Calculated properties

compound & space group & functional & result & observed \\
\hline
Rb$_{2}$CaBrCl$_{3}$ & Immm & r2SCAN with spin–orbit coupling & valence spin splitting 0.00 meV; valence spin splitting coefficient α 0.00 eV Å; conduction spin splitting 0.00 meV; conduction spin splitting coefficient α 0.00 eV Å & - \\
BaRhSn & P2$_{1}$3 & r²SCAN & field gradient Vzz (Ba) -0.66 ×10²¹ V/m²; field gradient's asymmetry (Ba) 0.00; quadrupole coupling size (Ba) 3.74 MHz; highest NQR line (Ba) 1.87 MHz; field gradient Vzz (Rh) 4.64 ×10²¹ V/m²; field gradient's asymmetry (Rh) 0.00 & - \\
TaRhPt$_{2}$ & I4/mmm & r²SCAN & plasma frequency 3.52 eV; rms Fermi velocity 3.70 ×10⁵ m/s; resistivity times mean free path 16.5 ×10⁻¹⁶ Ω m²; lowest plasma frequency 3.32 eV; highest plasma frequency 3.88 eV; resistivity times mean free path along best axis 13.9 ×10⁻¹⁶ Ω m² & - \\
ErHg$_{2}$ & P6/mmm & r²SCAN & volume 23 Å³ per atom & volume 22.80 Å³/atom (diffraction) \\